Calculated properties

Zr2Sn3O10 (space group Cmmm) by AM05 => mean electron mass 0.39 m_e
MgAlSe<sub>2</sub>I (space group #10), +3.6% [001]/[010] shear strain by PBE+D3(BJ) => energy relative to the unstrained cell 1.272 meV/atom, shear stress 0.428 GPa
Ba<sub>3</sub>ZrTi<sub>2</sub>O<sub>9</sub> (space group #123) by DFT (LDA) (remark: doubtful) => hole mass (harmonic mean over directions) 1.181 m_e
2H-GaAs, (0001)-plane biaxial strain: -1.5% by DFT (LDA) (remark: doubtful: the gap is so narrow that the bands may be crossed or inverted) => calculated smallest direct gap 0.039 eV; vs measured: unstrained GaAs (zincblende, F-43m): band gap = 1.42 eV (297 K, earlier measurement quoted from literature)
MgCoO2 (space group Pmmm) by AM05 (remark: doubtful) => density of states within about 0.4 eV of the Fermi level 0.744 states/eV per atom
InAl<sub>2</sub>NP<sub>2</sub> (space group #156), in the GaAl<sub>2</sub>NP<sub>2</sub> lattice by DFT-PBE => calculated band gap 0.00 eV
CdZn3S4 (space group P4mm) by DFT (LDA) => calculated band gap 0.00 eV; vs measured: Cd0.25Zn0.75S (alloy, P63mc): band gap = 3.2 eV (film, optical absorption)
ZrSSe (space group #156), in the SnSSe lattice by GW (G₀W₀@PBE) => calculated band gap 1.29 eV; vs measured: unstrained ZrSSe (alloy, P-3m1): band gap = 1.32 eV (optical absorption)
Sn3SiO8 (space group Pmmm), -1% biaxial strain in the (010) plane by PET-OMat-S (machine-learned potential) => energy relative to the unstrained cell 3.421 meV/atom, mean in-plane stress, positive in tension -4.871 GPa
α-Ge, pressure: 1.5 GPa by PBE0 => calculated smallest direct gap 1.634 eV
zinc-blende InSb (space group #216) by DFT-PBEsol => mean distance to the nearest neighbour 2.824 Å, lattice constant a 6.522 Å, mean distance from the In site to its 4 nearest neighbours 2.824 Å; vs measured: a = 6.479 Å (298 K)
Ag<sub>3</sub>Cu<sub>3</sub>Sn<sub>2</sub> (space group #25), (100)-plane biaxial strain: +1.5% by DFT-PBEsol => volume 16.5 Å³/atom